First-principles data

WAu3 [Fm-3m, #225] by GGA-PBEsol (remark: doubtful) => ρ 19.16 g/cm3
In3AlSb4 [P3m1, #156], neutral interstitial aluminum, 32-atom simulation cell by GGA-PBEsol => largest atomic shift in the host crystal 2.882 Å
Cd2SeTe [P3m1, #156], (11-20) surface plane, t_film = 4.4 Å by GGA-PBEsol => computed band gap Eg 2.2 eV
SrMg2 [P63/mmc, #194], neutral interstitial oxygen, 36-atom simulation cell by GGA-PBE => density of states within about 0.4 eV of the Fermi energy 0.649 states/eV per atom
Sr2HfTiO6 [I4/m, #87], (100) surface plane, t_film = 11.2 Å by LDA+U => electron affinity 3.0 eV
Rh2O3(II)-type aluminum oxide, neutral missing aluminum atom, 40-atom simulation cell by GGA-PBE => average outward displacement of the defect's nearest neighbors 0.173 Å, largest atomic shift in the host crystal 0.229 Å
Na3BiSe4 [I-43m, #217], neutral missing bismuth atom, 32-atom simulation cell by LDA => computed widest band gap in the vicinity of the Fermi level 0.591 eV, computed E_LUMO − E_HOMO 0.000 eV
VZrTiN3 [P3m1, #156], phosphorus-on-nitrogen substitution (next to 3 Ti and 3 V), 1 out of 12 by RPBE (remark: doubtful: it includes the strain energy of another functional's geometry) => substitution energy 2.1 eV
Pt2S2SeTe [P3m1, #156] by GGA-PBE (remark: doubtful: it includes the strain energy of another functional's geometry) => formation energy per atom -0.3 eV/atom
Sn4C3Ge [R3m, #160] by r²SCAN => unit cell dimension a 3.723 Å, cell parameter along the c axis 37.56 Å
CSi3 [P3m1, #156], (11-20) surface plane, t_film = 8.4 Å by LDA => E_vac − E_VBM 4.8 eV
Pt2GeSi [Pmn21, #31], (100) surface plane, t_film = 7.2 Å by revPBE => work function 4.6 eV
InSb (indium antimonide), (110) surface slab, thickness ≈ 12 Å, Bi substituted for the outermost Sb by PBE+D3(BJ) => electron affinity 3.4 eV
delta-CsPbI3 [Pnma], (010) surface, 9.5 Å film by PET-MAD-S 1.6 (machine-learned potential) => specific surface energy 0.2 J/m^2
rhombohedral graphite (C) [R-3m], B substituting for C, 1 in 32 by rev-vdW-DF2 => substitution energy 1.0 eV
thortveitite-type indium disilicate, (110) surface plane, t_film = 15.7 Å by GGA-PBE => E_vac − E_VBM 7.2 eV
InGa2AlO6 [R3, #146], cadmium-on-aluminum substitution, 1 out of 4 by GGA-PBE => net spin magnetization integrated over the cell 0.999 μ_B, largest atomic spin magnetic moment 0.119 μ_B
Hf3SeS4Te, nanosheet by GGA-PBE => average distance from each atom to its closest neighbor 2.600 Å, separation of the outermost nuclei along the surface normal 3.505 Å, unit cell dimension a 6.441 Å, b lattice parameter 11.14 Å, average bond length from Se to its 3 closest atoms 2.689 Å, average bond length from S to its 3 closest atoms 2.548 Å
YNbO4 (yttrium niobate) [P21, #4], (100) surface plane, t_film = 15.3 Å by HSE06+D3(BJ)-ATM => electron affinity 3.8 eV
V2Cl3Br3, nanosheet by HSE03 => largest atomic spin magnetic moment 1.768 μ_B
Ge2ZrTiO8 [C222, #21] by GGA-PBEsol => ρ 4.858 g/cm3, average distance from each atom to its closest neighbor 1.919 Å, unit cell dimension a 5.313 Å, b lattice parameter 9.972 Å, cell parameter along the c axis 5.320 Å, average bond length from Ge to its 6 closest atoms 1.914 Å
Li2IrReO6 [R-3, #148], (11-20) surface plane, t_film = 10.3 Å by GGA-PBE => average distance from each atom to its closest neighbor 1.894 Å, distance between the top and bottom atomic planes of the slab 10.44 Å, smallest interatomic separation 1.742 Å
millerite (nickel(II) sulfide), copper-on-nickel substitution, Cu doping level: 16.7% by r²SCAN => density of states within about 0.4 eV of the Fermi energy 0.572 states/eV per atom
NaS2 (sodium tetrasulfide) [I-42d, #122], (110) surface plane, t_film = 6.9 Å by PBE+D3 => electron affinity 3.3 eV
Ti2PtNiSi2 [Pmc21, #26] by LDA (remark: doubtful: it includes the strain energy of another functional's geometry) => formation energy per atom -1.0 eV/atom
rutile-type silica, neutral interstitial fluorine, 24-atom supercell, Si-rich conditions by GGA-PBE => E_form 5.3 eV
Al4GeO8 [C2/m, #12], (001) surface plane, t_film = 22.7 Å by GGA-PBE => E_vac − E_VBM 6.6 eV
Ag3Zn7 [P3m1, #156], tin-on-zinc substitution (site 6 of 7), Sn doping level: 14.3% by GGA-PBE (remark: doubtful) => density of states within about 0.4 eV of the Fermi energy 0.275 states/eV per atom
BiSbSe3 [R3m, #160], nanosheet, thickness of 2 layers by GGA-PBE => computed band gap Eg 0.4 eV
Ni2TlS2 [I4/mmm], (100) surface, 3.7 Å film by GGA-PBEsol => work function 4.7 eV
hcp calcium by r²SCAN => atomic volume 43 Å³ per atom [experiment: Ca (Fm-3m): volume = 43.93 Å³/atom (298 K, diffraction)]
Si (silicon), (110) surface plane, d_slab = 11.5 Å, hydrogen termination by HSE => computed min. direct gap 1.622 eV [experiment: bulk Si (Fd-3m): smallest direct gap = 3.4 eV (298 K, at Γ)]